## BaOsGe$_3$ [#107]
DFT (r2SCAN) results
total magnetic moment per atom: 0.00 μ_B/atom

## Ba2Mg3GeSb2 [P63/mmc]
DFT (r2SCAN) results
total magnetic moment per atom: 0.00 μ_B/atom

## NaIn(CO$_3$)$_2$ [#60]
hybrid DFT (HSE06) results
cell volume per atom: 11.9 A^3/atom

## PbLaO$_2$Cl [#107]
DFT (r2SCAN) results
remark: without LO-TO splitting
maximum zone-center phonon frequency (no LO-TO splitting): 447 cm-1

## LiGa$_2$SbSe$_2$ [#119]
hybrid DFT (HSE06) results
computed min. direct gap: 0.87 eV
volumetric mass density: 4.66 g cm⁻³

## BaBi$_3$ [#221]
DFT (r2SCAN) results
volumetric mass density: 9.31 g cm⁻³
E$_{hull}$ (compound itself excluded from the hull): 74 meV atom⁻¹
atomization energy per atom: 2.75 eV atom⁻¹
density of states at the Fermi energy: 0.52 per eV per atom

## MgAuAl [#62]
DFT (r2SCAN) results
cell volume per atom: 18.0 A^3/atom

## NiAs-type rhodium monotelluride
DFT (r2SCAN) results
ΔH$_f$: -0.34 eV atom⁻¹

## calcium hydride iodide (CaHI) [#129]
hybrid DFT (HSE06) results
computed E$_g$: 4.09 eV

## RaCaRh$_2$H$_6$ [#123]
DFT (r2SCAN) results
total magnetic moment per atom: 0.00 μ_B/atom

## RbBi2F7 [C2/m]
DFT (r2SCAN) results
volumetric mass density: 5.67 g cm⁻³
atomization energy per atom: 3.83 eV atom⁻¹

## thallium antimony sulfide (TlSbS$_2$) [#146]
hybrid DFT (HSE06) results
computed min. direct gap: 1.35 eV
lab value: TlSbS2 (P-1): smallest direct gap = 1.69 eV (300 K, reflectivity)

## SrMgSn [#62]
r²SCAN+rVV10 results
cell volume per atom: 29.2 A^3/atom
lab value: volume = 29.35 Å³/atom (diffraction)

## Tl2Cu2TiTe4 [C222]
DFT (r2SCAN) results
ion-clamped dielectric constant (r²SCAN): 11.21

## CuNbO$_3$ [#161]
r²SCAN+rVV10 results
total magnetic moment per atom: 0.00 μ_B/atom

## VSi [#198]
DFT (PBEsol) results
intrinsic resistivity at 300 K: 27.1 uOhm cm

## D024 TiPd3 [P63/mmc]
DFT (r2SCAN) results
rms Fermi velocity: 3.09 10⁵ m/s

## KCuP [#194]
DFT (r2SCAN) results
cell volume per atom: 22.6 A^3/atom

## MgSnP$_2$ [#122], start: r²SCAN
derived from G0W0 from r²SCAN results
computed absolute difference between the G0W0 band gap and 2.3 eV: 0.01 eV

## Th$_2$MoC$_2$ [#139]
PET-OMat results
isochoric thermal pressure coefficient γ$_V$ (ML potential, 300 K): 2.19 MPa/K

## Rb$_3$GeOS$_2$ [#12]
r²SCAN+rVV10 results
cell volume per atom: 27.6 A^3/atom

## Ga13Sb10H3Te3 [Cm]
r²SCAN+D4 results
volumetric mass density: 5.27 g cm⁻³
E$_{hull}$ (compound itself excluded from the hull): 43 meV atom⁻¹

## Lu$_3$SbO$_6$ [#146]
hybrid DFT (HSE06) results
computed min. direct gap: 3.91 eV

## Mg$_2$ScNbO$_6$ [#146]
DFT (PBEsol) results
total magnetic moment per atom: 0.00 μ_B/atom